| Crystal | Symmetry | Case | Method | Volume per atom [Å³ per atom] | measured |
|---|---|---|---|---|---|
| potassium sodium zinc oxide (KNaZn₃O₄) | Cm, #8 | - | r2SCAN | 13.4 | - |
| CuN₂S₂Sc₃ | P4̄m2, #115 | - | LAK | 17.6 | - |
| C₂Mo₃N₂Ti | I4/mmm, #139 | - | r2SCAN | 10.1 | - |
| cobalt nitride (CoN) | F4̄3m, #216 | -4.5% [110] uniaxial strain | PET-OMAD-S (machine-learned potential) | 9.1 | - |
| strontium aluminum oxide (SrAl₂O₄) | Pnma, #62 | under 10 GPa pressure | PBEsol | 9.6 | SrAl2O4 (P21) at ambient pressure: volume 13.71 Å³/atom (diffraction) |
| Ti3TaN | Pm-3m | - | N12 | 14.0 | - |
| At₂Br₃Cl₃Fr₃I | Cm, #8 | - | PBEsol | 38.3 | - |
| In6P2AsSb3 | P3m1 | - | PBEsol | 30.3 | - |
| MgSSe₃Sn₃ | R3m, #160 | - | HSE06 | 25.3 | - |
| Ga2AlBSb4 | P-42m | - | HSE06 | 26.0 | - |
| LaSc2InN | P4/mmm | - | HISS | 21.0 | - |
| lithium niobium oxide (LiNbO₂) | P6₃/mmc, #194 | +3% [112̄0] uniaxial strain | r2SCAN | 9.7 | unstrained LiNbO2 (P63/mmc): volume 9.66 Å³/atom (diffraction) |
| monoclinic HfO₂ | - | ε_biax = -1% in the (010) plane | PET-OMat-S (machine-learned potential) | 11.5 | unstrained HfO2 (P21/c): volume 11.53 Å³/atom (diffraction) |
| HfOS₂Zn | Cc, #9 | - | LDA | 16.5 | - |
| rubidium zinc chloride (Rb₂ZnCl₄) | I4/mmm, #139 | - | r2SCAN | 28.4 | Rb2ZnCl4 (Pnma): volume 30.66 Å³/atom (diffraction) |
| CdHgZn2Se4 | P-42m | - | PBEsol | 25.2 | - |
| GeSi₁₀Sn₃ | R3m, #160 | - | MACE-MPA-0 (machine-learned potential) | 23.6 | - |
| AgCuSnTe₄Zn | I4̄, #82 | - | r2SCAN | 30.4 | - |
| Hf-Nb-Pd-In compound HfNb₃PdIn | P1, #1 | - | r2SCAN | 18.4 | - |
| tetradymite (Bi₂STe₂) | - | -3% [112̄0] uniaxial strain | r2SCAN+rVV10+SOC | 31.4 | unstrained Bi2STe2 (R-3m): volume 32.29 Å³/atom (diffraction) |
| GeHfNZr | P6̄m2, #187 | - | r2SCAN-L | 15.6 | - |
| silver mercury gallium sulfide (AgHg₂GaS₄) | I4̄2m, #121 | - | r2SCAN | 23.7 | - |
| ZrSn2S4Se2 | P3m1 | at 1 GPa | PET-OMat-S+D3(BJ) (machine-learned potential) | 22.6 | - |
| Sc-Cu-Ga compound ScCu₄Ga | F4̄3m, #216 | - | r2SCAN+rVV10 | 13.4 | - |